Computed values

1. chalcopyrite CuInSe2: DFT (PBEsol) volume 24.1 Å³ per atom [experiment: volume 24.29 Å³/atom (diffraction)]
2. In1 Li1 Te2 (space group P3m1, no. 156), (11-20) slab, slab thickness = 11.3 Å: HSE06 hybrid DFT electron affinity 4.19 eV
3. Ir (space group Cmcm): MS2 density of states within about 0.4 eV of the Fermi level 1.168 states/eV per atom
4. C2 Si1 Ta1 (space group P3m1, no. 156): r2SCAN meta-GGA (remark: doubtful: it includes the strain energy of another functional's geometry) formation energy -0.11 eV per atom
5. Ge1 O8 Si3 (space group C2, no. 5), neutral Si vacancy (site 2 of 2), 48-atom simulation cell: PBE0@PBE computed widest gap near the Fermi level 3.244 eV, computed gap between filled and empty levels 2.403 eV, net spin moment of the cell 4 μB, largest spin moment on one atom 0.543 μB
6. BaH2 (space group Pnma), (001) surface, 3.9 Å film: HSEsol computed smallest direct gap 3.451 eV
7. Mg1 O1, (110) slab, slab thickness = 7.5 Å: PBEsol+D3(BJ) surface energy 3.06 J/m² [experiment: Mg1 O1 (Fm-3m): mean surface energy 1 J/m² (298 K, in vacuum)]
8. Co2 Ni1 Si6 (space group P-3m1, no. 164), (10-10) slab, slab thickness = 6.5 Å: DFT (PBEsol) density of states within about 0.2 eV of the Fermi level 0.497 states/eV per atom
9. Al1 P1, nanosheet: DFT (PBEsol) ionization potential 5.41 eV
10. O6 Pb1 Sr1 Ti1 Zr1 (space group P4mm, no. 99): DFT (PBEsol) volume 13.2 Å³ per atom
11. O2 Si1, slab model of the (001) surface, ca. 9 Å thick, outermost oxygen exchanged for sulfur: r2SCAN meta-GGA electron affinity 4.06 eV
12. Al2 In1 O6 Sc1 (space group R3, no. 146), neutral antisite In on the Sc sublattice, 40-atom simulation cell: r2SCAN meta-GGA mean outward shift of the defect site's first shell of neighbours 0.037 Å, largest shift of a host atom 0.040 Å
13. S1 Ta1 Te1 (space group I-4m2, no. 119), neutral Te vacancy, 24-atom simulation cell: DFT (PBE) (remark: doubtful) density of states within about 0.4 eV of the Fermi level 0.503 states/eV per atom
14. Sc2OSSe (space group P63mc), (11-20) surface, 3.6 Å film: DFT (PBEsol) mean distance to the nearest neighbour 2.227 Å, distance between the film's outermost nuclei 3.005 Å, shortest distance between two atoms 1.868 Å
15. Bi3 Na1 (space group P63/mmc, no. 194), neutral Bi vacancy, 24-site supercell, μ_Bi at the Bi-rich limit: PET-OMat-S (machine-learned potential) (remark: doubtful: it relaxed to a cell whose proportions differ from the given one's by over 8%) formation energy 0.12 eV
16. Ge1 O8 Si1 Sn2 (space group C2, no. 5): DFT (PBEsol) density 4.112 g/cm³, mean distance to the nearest neighbour 1.750 Å, lattice constant a 7.004 Å, lattice constant b 7.000 Å, lattice constant c 7.678 Å, β of the conventional cell 90.36 °
17. Al2 As1 In1 Sr1 (space group P3m1, no. 156), As-site Sb, 1 of 6 replaced: rev-vdW-DF2 density of states within about 0.4 eV of the Fermi level 0.372 states/eV per atom
18. Ge1 Hf1 O10 W2 (space group Pmm2, no. 25): rVV10 (remark: doubtful: it includes the strain energy of another functional's geometry) formation energy -2.33 eV per atom
19. Ca1 O12 Pb2 Sr3 Ti2 (space group P-4, no. 81): MACE-MPA-0 (machine-learned potential) formation energy -2.54 eV per atom
20. Ag3 Cl1 S3 Te1 (space group R3m, no. 160): PET-OMat-S+D3(BJ) (machine-learned potential) formation energy -0.22 eV per atom
21. Ca1 Si2 Zr1, slab model of the (010) surface, thickness ≈ 8 Å, indices referred to the ordered cell: revPBE work function 3.52 eV
22. Br1 K1 O3 (space group R3m, no. 160), (11-20) slab, slab thickness = 12.1 Å: vdW-DF-cx ionization potential 6.64 eV
23. S3 Sb4 Te3 (space group C2/m, no. 12), (010) slab, slab thickness = 8.2 Å: HSE06+D3(BJ) ionization potential 5.58 eV
24. Ba3 O9 Ti1 Zr2 (space group P-3m1, no. 164): r2SCAN meta-GGA (remark: doubtful: it includes the strain energy of another functional's geometry) formation energy -3.58 eV per atom
25. As1 Nb2 P1 (space group Imm2, no. 44), (010) slab, slab thickness = 5.2 Å: DFT (PBE) surface energy 2.47 J/m²
26. ZrAl3 (space group C2/m), W substituting for Zr, 1 in 8: PET-OMAD-S (machine-learned potential) substitution energy 2.10 eV
27. O6 Sn2 Ti1 Zr1 (space group R3m, no. 160), Zr-site In, 1 of 4 replaced: DFT (PBE) substitution energy 6.48 eV
28. Li2 Nb1 O6 Ta1 (space group R3, no. 146), neutral Nb vacancy, supercell size: 40 atoms, reference: pure elements: MACE-MPA-0+D3(BJ) (machine-learned potential) formation energy 16.72 eV
29. Zn5S3TeSe (space group P1): PET-OMat-S+D3(BJ) (machine-learned potential) energy of mixing from Zn5S3Se2 and Zn5S3Te2 in the C2 structure 3.953 meV/atom
30. Ba2 Nb1 O6 Zr1 (space group P4/mmm, no. 123), O-site F (next to 2 Nb), 1 of 24 replaced: DFT (PBE) substitution energy 0.64 eV
31. Li3PS2Se2 (space group Fmm2): DFT (PBE) computed band gap 2.25 eV
32. Si5GeN8 (space group Pm), neutral Si vacancy (site 3 of 5), 28-atom cell: rSCAN net spin moment of the cell 4 μB, largest spin moment on one atom 0.408 μB